DFT results

Calculations on Ag2PdSiO4 (I-4m2) with DFT (PBEsol) yield a volume per atom of 11.7 Å³/atom. In experiments on unstrained InPO4 (Cmcm), the volume is 11.75 Å³/atom (diffraction). With PET-OMAD-S (machine-learned potential), we obtain for InPO4 (Pnma) (-2.4% uniaxial strain along [010]) a volume per atom of 12.3 Å³/atom. With DFT (PBEsol), we obtain for Ge₂ZrTiO₆ (Pmm2) a theoretical band gap of 1.49 eV. Calculations on CuAu-ordered GaSb₀.₅As₀.₅ (P4̄m2) (under +2.25% shear between [110] and [001]) with DFT (PBE) yield a strain energy per atom of 1.672 meV atom⁻¹ and a σ_shear of 0.899 GPa. With DFT (PBEsol), we obtain for RuCo (R3̄m) (remark: not the ground state) an average band velocity magnitude at E_F of 4.052 10⁵ m/s and a maximum site-projected spin moment of 0.920 Bohr magnetons. With DFT (PBEsol), we obtain for Fe₂Mn (C2/m) a volume per atom of 10.4 Å³/atom. Calculations on InB₅N₅P (P3m1) with r²SCAN+D3(BJ) yield a volume per atom of 9.8 Å³/atom. Calculations on ordered Hf₀.₅Zr₀.₅N (P4/nmm) with DFT (PBE) yield a lattice parameter along the a axis of 3.227 Å, a lattice constant c of 9.142 Å, a theoretical density of 10.39 g/cm3, an average nearest-neighbor distance of 2.259 Å, a min. Hf–1NN distance of 2.244 Å and a longest Hf bond length in the first coordination shell of 2.282 Å. Calculations on VTiZrN₃ (P3̄m1) (ordered P3̄m1 structure with 0% unlike-atom pairs) with PET-OMAD-S (machine-learned potential) yield a total energy with respect to the P3m1-ordered phase of -1.575 meV atom⁻¹. Calculations on ordered In₀.₅Al₀.₅N (Cm) (-0.75% [010] uniaxial strain) with DFT (PBEsol) yield a strain energy per atom of 0.523 meV atom⁻¹ and a tension-positive uniaxial stress of -1.656 GPa. With PET-OMAD-S (machine-learned potential), we obtain for AuPd2 (P-3m1) a volume per atom of 15.4 Å³/atom. With r²SCAN0, we obtain for PbGe2Si3N8 (Pm) a theoretical minimum direct energy gap of 3.607 eV. With DFT (PBE), we obtain for Cd₈Cr₄Lu (I4/mmm) a maximum site-projected spin moment of 3.480 Bohr magnetons. Calculations on a nanosheet of MoSTe with DFT (PBE) (remark: doubtful) yield a conduction band minimum below the vacuum level of 3.37 eV. With DFT (PBEsol), we obtain for ordered In₀.₅Sc₀.₅N (Cm) a theoretical density of 5.299 g/cm3, an average nearest-neighbor distance of 2.105 Å, a lattice parameter along the a axis of 12.41 Å, a lattice constant b of 3.543 Å, a lattice constant c of 6.107 Å and an angle β between the conventional lattice vectors a and c of 118.8 deg. Calculations on NbLi₄O₄ (I4/m) (-3% [100] uniaxial strain) with DFT (PBEsol) yield a volume per atom of 10.5 Å³/atom.